First-principles data

Q: What does PET-MAD-S 1.6 (machine-learned potential) give for Hf3 O1 (#167) (remark: without LO-TO splitting)?
A: The top zone-centre optical mode is 435 1/cm.

Task: estimate the PET-OMAD-S (machine-learned potential) result for As3 Ga1 In4 Sb2 (#160) ((11-20) biaxial strain, ε = +0.5%) (remark: without LO-TO splitting).
Answer: top zone-centre optical mode 215 1/cm

Task: estimate the HISS+SOC result for Al2ZnGeO6 (R3) (on the lattice of Sc2ZnGeO6) (remark: without LO-TO splitting).
Answer: top zone-centre optical mode 644 1/cm

Task: estimate the r²SCAN result for Al1 B4 N5 (#119) (under 2.5 GPa) (remark: without LO-TO splitting).
Answer: top zone-centre optical mode 1221 1/cm

Q: What does r²SCAN give for BaSr2O3 (P-3m1) (remark: without LO-TO splitting)?
A: The top zone-centre optical mode is 433 1/cm.

Q: What does rVV10 give for HRhTe2 (Pmn21) (remark: without LO-TO splitting)?
A: The top zone-centre optical mode is 1876 1/cm.

Q: What does MACE-MPA-0 (machine-learned potential) give for Ca1 Ni1 Si2 (#194) (remark: without LO-TO splitting)?
A: The top zone-centre optical mode is 326 1/cm.

Task: estimate the PET-OMat-S (machine-learned potential) result for C1 N4 Nb4 Ta1 (#187) (remark: without LO-TO splitting).
Answer: top zone-centre optical mode 672 1/cm

Task: estimate the HSE result for N1 Se1 Ta1 (#12) (remark: without LO-TO splitting).
Answer: top zone-centre optical mode 863 1/cm

Task: estimate the GGA-PBEsol result for Ba2 Hf3 O9 Sr1 (#164) (remark: without LO-TO splitting).
Answer: top zone-centre optical mode 809 1/cm

Task: estimate the GGA-PBEsol result for Cs2NaFeCl6 double perovskite (Fm-3m) (remark: without LO-TO splitting).
Answer: top zone-centre optical mode 284 1/cm
Experiment gives it a highest zone-centre phonon of 299.7 cm⁻¹ (single crystal, 110 K, polarised Raman scattering).

Q: What does PET-OMAD-S+D3(BJ) (machine-learned potential) give for Au1 S1 Sr1 Te2 Y1 (#63) (remark: without LO-TO splitting)?
A: The top zone-centre optical mode is 251 1/cm.

Q: What does MEAM (force field) give for C1 Si3 (#164) (+3% axial strain along [11-20] at fixed cross-section) (remark: without LO-TO splitting)?
A: The top zone-centre optical mode is 798 1/cm.

Q: What does PET-OMat-S (machine-learned potential) give for Cl6 Rb1 Re1 (#148) (remark: without LO-TO splitting)?
A: The top zone-centre optical mode is 361 1/cm.

Q: What does GGA-PBEsol give for SrFI (P4/nmm) (on the lattice of BaFI) (remark: without LO-TO splitting)?
A: The top zone-centre optical mode is 245 1/cm.

Task: estimate the r²SCAN+D3(BJ)-ATM result for B2 Mg1 N4 Si1 (#121) (remark: without LO-TO splitting).
Answer: top zone-centre optical mode 968 1/cm

Q: What does PET-OMat-S (machine-learned potential) give for Sr3Al2As3P (C2) (+2.4% uniaxial strain along [100]) (remark: without LO-TO splitting)?
A: The top zone-centre optical mode is 377 1/cm.

Task: estimate the GGA-PBEsol result for Hg4 S1 Se1 Te2 (#156) (remark: without LO-TO splitting).
Answer: top zone-centre optical mode 242 1/cm

Task: estimate the GGA-PBEsol result for As1 Cu1 S1 (#164) (remark: without LO-TO splitting).
Answer: top zone-centre optical mode 352 1/cm

Task: estimate the rVV10 result for Hf1 Nb1 Te6 Zr1 (#156) ((0001) biaxial strain, ε = -0.8%) (remark: without LO-TO splitting).
Answer: top zone-centre optical mode 226 1/cm

Q: What does PET-OMat-S (machine-learned potential) give for Cr1 Ni4 Pd1 (#216) (remark: not the ground state; without LO-TO splitting)?
A: The top zone-centre optical mode is 426 1/cm.

Q: What does r²SCAN give for InVO4 (F-43m) (on the lattice of InTaO4) (remark: without LO-TO splitting)?
A: The top zone-centre optical mode is 861 1/cm.
In the lab, unstrained InVO4 (Cmcm) shows a highest zone-centre phonon of 918 cm⁻¹ (Raman).

Q: What does GGA-PBEsol give for baddeleyite-type NbNO (P21/c) (+0.5% biaxial strain in the (010) plane) (remark: without LO-TO splitting)?
A: The top zone-centre optical mode is 791 1/cm.

Q: What does GGA-PBEsol give for Ba2 Fe1 Hf1 O6 (#225) (remark: doubtful; without LO-TO splitting)?
A: The top zone-centre optical mode is 746 1/cm.